First-principles data

formula & method & atomic volume [Å³/atom] & experimental value \\
\hline
alpha-gallium(III) oxide & MACE-MPA-0 (machine-learned potential) & 10.0 & Ga2O3 (C2/m): volume = 10.44 Å³/atom (273 K, diffraction) \\